| crystal | symmetry | system | functional | remark | ω_max(Γ) [cm^-1] | measured |
|---|---|---|---|---|---|---|
| tetragonal S2Sr | I4/mcm | - | DFT (PBEsol) | without LO-TO splitting | 476 | S2Sr (C2/c): highest zone-centre phonon = 474 cm⁻¹ (nanostructure, Raman) |
| Ti3WPd2 | Cmmm | at 4.5 GPa | PET-MAD-S 1.6 (machine-learned potential) | without LO-TO splitting | 277 | - |
| YRuIr | Imma | +3% biaxial strain in the (001) plane, other dimensions held | DFT (PBEsol) | without LO-TO splitting | 205 | - |
| C54 TiSi2 | Fddd | -1.2% biaxial strain in the (001) plane | DFT (PBEsol) | without LO-TO splitting | 444 | - |
| tetragonal IrPtRh2 | I-4m2 | - | SevenNet-l3i5 (machine-learned potential) | without LO-TO splitting | 186 | - |
| CuAlS2 | P63/mmc | +2.4% uniaxial strain along [11-20] | DFT (r2SCAN) | without LO-TO splitting | 496 | unstrained CuAlS2 (I-42d): highest zone-centre phonon = 446 cm⁻¹ (single crystal, 300 K, Raman scattering) |
| Lu3CuO6 | P-1 | - | DFT (r2SCAN) | without LO-TO splitting | 649 | - |
| orthorhombic BHg2KS2Se2 | Pmn21 | lattice parameters set to AgHg2BSe2S2 values | DFT (r2SCAN) | doubtful: this method may have relaxed the cell to another structure than the given one; without LO-TO splitting | 663 | - |
| B2 AlRh | - | - | rVV10 | without LO-TO splitting | 276 | - |
| tetragonal LaP2Rh2 | I4/mmm | - | HSEsol | without LO-TO splitting | 381 | - |
| monoclinic ordered PbSe0.75S0.25 | Cm | lattice parameters set to Sn4Se3S values | DFT (PBEsol) | without LO-TO splitting | 270 | - |
| Cs2GeCl5I | I4mm | - | DFT (r2SCAN) | without LO-TO splitting | 298 | - |
| monoclinic Se2SnTe2Zn2 | P2 | P = 4 GPa | PET-MAD-S 1.6 (machine-learned potential) | without LO-TO splitting | 233 | - |
| orthorhombic CMgN2 | Pnma | P = 6 GPa | DFT (r2SCAN) | without LO-TO splitting | 2207 | - |
| tetragonal BaCuFP | P4/nmm | - | DFT (PBEsol) | without LO-TO splitting | 291 | - |
| tetragonal Rh2SnY | I4/mmm | - | hybrid DFT (HSE06) | without LO-TO splitting | 214 | - |